DFT results

PET-MAD-S 1.6+D3(BJ) (machine-learned potential) gives GaAlN2 (space group P3m1) (+2.4% biaxial strain in the (0001) plane) an E(ε) − E(0) of 16.40 meV per atom and an average in-plane stress (tensile positive) of 9.772 GPa.

GGA-PBEsol predicts that Mg<sub>3</sub>Zn<sub>5</sub>O<sub>8</sub> (space group P3m1) (P3m1 atomic arrangement with 25% mixed pairs) has a cell volume per atom of 12 Å^3/atom.

r²SCAN gives K<sub>2</sub>TaNbO<sub>6</sub> (space group R3m) a computed direct gap E<sub>g</sub>,dir of 2.540 eV.

MACE-MPA-0 (machine-learned potential) predicts that a freestanding sheet of WSeTe (uniaxial ΔL/L<sub>0</sub> = -1% along the in-plane direction orthogonal to a shortest lattice vector) has an E(ε) − E(0) of 1.084 meV per atom and a 2D uniaxial stress σ (positive in tension) of -1.015 N/m.

BLYP gives GaAlP<sub>2</sub> (space group P3m1) ([0001] axis strained uniaxially by -1.6%) a m<sub>h</sub>* (harmonic average over directions) of 0.398 m_e.

GGA-PBE predicts that TiMo (space group Cmmm) has a unit-cell parameter a of 3.175 Å, a cell length b of 4.666 Å, a lattice parameter c of 4.304 Å, a volumetric mass density of 7.489 g/cm^3, an avg. NN distance r<sub>NN</sub> of 2.674 Å and a shortest center-to-vertex distance in the Mo coordination polyhedron of 2.674 Å.

LDA predicts that AlGaO<sub>3</sub> (space group R-3) (ε<sub>biax</sub> = +1.5% in the (0001) plane) has a computed direct gap E<sub>g</sub>,dir of 3.810 eV. When AlGaO3 (alloy, R-3c) is measured, the band gap is 6.45 eV (film, XPS energy-loss onset).

PET-OMat-S (machine-learned potential) predicts that NiCoAl (space group F-43m) (ε<sub>biax</sub> = -2.25% in the (001) plane) has a cell volume per atom of 13 Å^3/atom.

WC gives ZrTiN<sub>2</sub> (space group P4/mmm) (remark: doubtful: it includes the strain energy of another functional's geometry) a formation energy per atom of -1.9 eV atom⁻¹.

PET-OMAD-S (machine-learned potential) predicts that ZnInAlO<sub>4</sub> (space group Imma) ([100], [001] shear strain component = +2.25%) has an E(ε) − E(0) of 1.792 meV per atom and a σ<sub>shear</sub> of 2.280 GPa.

PBE+D3(BJ) predicts that Al2NP (space group R3m) (+1% uniaxial strain along [11-20], other dimensions held) has an avg. NN distance r<sub>NN</sub> of 2.026 Å, a shortest center-to-vertex distance in the Al coordination polyhedron of 1.901 Å and a maximum first-shell Al–neighbour separation r<sub>max</sub> of 2.068 Å.

MACE-MPA-0 (machine-learned potential) gives BaPbZr2O6 (space group I4mm) a cell volume per atom of 15 Å^3/atom.

LDA (VWN) gives PbZnSe2 (space group P3m1) a computed energy gap of 0.5 eV.

MACE-MPA-0 (machine-learned potential) predicts that Mg<sub>2</sub>CdZnO<sub>4</sub> (space group Pm) (ε<sub>biax</sub> = +1.6% in the (001) plane) has a cell volume per atom of 14 Å^3/atom.

GGA-PBEsol gives PbGe<sub>9</sub> (space group Cm) a formation energy per atom of 0.1 eV atom⁻¹.

PBE+D3(BJ) gives TaAs<sub>2</sub> (space group I4/mmm) an electronic density of states near the Fermi level (within about 0.2 eV) of 0.436 states/eV per atom and an average v<sub>F</sub> of 9.005 10⁵ m/s.